Formula, Space group, System, Functional, Result, experiment
NaLiS2, P63/mmc, -, revTPSS, volume 19.6 Å³ per atom, -
VPtTe4, P2/m, "+3% biaxial strain in the (100) plane, other dimensions held", DFT (LDA), magnetic moment 0.27 μB per atom, -
barium niobium zirconium oxide (Ba2NbZrO6), P4/mmm, -, DFT (LDA), density of states within about 0.2 eV of the Fermi level 0.228 states/eV per atom, -
Nd2CuO4-type La2PdO4, -, -, DFT-PBEsol, lattice constant a 4.041 Å; lattice constant c 12.46 Å; density 7.316 g/cm³; mean distance to the nearest neighbour 2.221 Å, "a = 4.055, c = 12.62 Å (powder), density = 7.177 g/cm³ (powder, X-ray)"
K3MnB2O6, Pnnm, -, PBE+U, formation energy -2.37 eV per atom, -
stannite-type Cu2HgSiTe4, -, -3.6% (001) biaxial strain, DFT-PBEsol, strain normal to the (001) plane 4.556 %, -
InBAs2, R3m, -, DFT-PBE, density of states within about 0.2 eV of the Fermi level 0.116 states/eV per atom, -
rock-salt SnSe, -, -, DFT (r2SCAN), longitudinal speed of sound in a polycrystal 4.007 km/s; transverse speed of sound in a polycrystal 2.310 km/s; elastic Debye temperature 254.2 K, "SnSe (Pnma): longitudinal speed of sound = 2730 m/s (ultrasonic pulse echo), transverse speed of sound = 1250 m/s (ultrasonic pulse echo), Debye temperature = 189 K (polycrystal, calorimetric, T^3 term of the low-temperature heat capacity)"